Simulation summary

Si5C3Ge2 [I-4m2, tetragonal], biaxially strained by -0.8% in the (001) plane; GFN1-xTB (tight binding); cell volume per atom: 15.0 Å^3/atom
InAlGe [P63/mmc, hexagonal], under 8 GPa; DFT-PBE; cell volume per atom: 19.0 Å^3/atom
SnSi2Ge3 [P3m1, trigonal], +0.5% uniaxial strain parallel to [0001]; SevenNet-l3i5 (machine-learned potential); cell volume per atom: 24.2 Å^3/atom
CdZn3Te4 [Amm2, orthorhombic], +2.4% uniaxial strain parallel to [001]; PET-MAD-S 1.6 (machine-learned potential); cell volume per atom: 30.3 Å^3/atom
Bi2OTe2 [P4/nmm, tetragonal]; MACE-MPA-0 (machine-learned potential); cell volume per atom: 29.6 Å^3/atom
tiemannite (mercury(II) selenide); PET-OMat-S (machine-learned potential); cell volume per atom: 30.8 Å^3/atom [experiment: volume 28.15 Å³/atom (diffraction)]
lithium tetrabromogallate [Cmmm, orthorhombic]; DFT (LDA); cell volume per atom: 23.8 Å^3/atom
germanium(II) selenide [F-43m, cubic]; DFT (LDA); cell volume per atom: 30.2 Å^3/atom [experiment: GeSe (Pnma): volume 22.57 Å³/atom (diffraction)]
InGa3N2As2 [Pm, monoclinic], under 12 GPa; SevenNet-l3i5 (machine-learned potential); cell volume per atom: 16.1 Å^3/atom
Li3Cd [Fm-3m, cubic], -0.75% uniaxial strain parallel to [111]; DFT-PBEsol; cell volume per atom: 17.6 Å^3/atom
Ni3Sn2Sb2 [C2/m, monoclinic]; DFT-PBEsol; cell volume per atom: 17.8 Å^3/atom
Fe9Co5Ni2 [P4/mmm, tetragonal], -1.2% uniaxial strain parallel to [100]; PET-OMat-S (machine-learned potential); cell volume per atom: 11.5 Å^3/atom
PtPdSi2 [Pmn21, orthorhombic], biaxially strained by -1% in the (010) plane; PET-OMAD-S (machine-learned potential); cell volume per atom: 14.6 Å^3/atom
InGaAl2N4 [I-4, tetragonal]; DFT (LDA); cell volume per atom: 11.5 Å^3/atom
Ta2NbSi6 [C222, orthorhombic]; DFT-r2SCAN; cell volume per atom: 14.5 Å^3/atom
rock-salt TiN [Fm-3m], -0.75% biaxial strain in the (001) plane; DFT-PBE; cell volume per atom: 9.5 Å^3/atom [experiment: unstrained TiN (Fm-3m): volume 9.49 Å³/atom (diffraction)]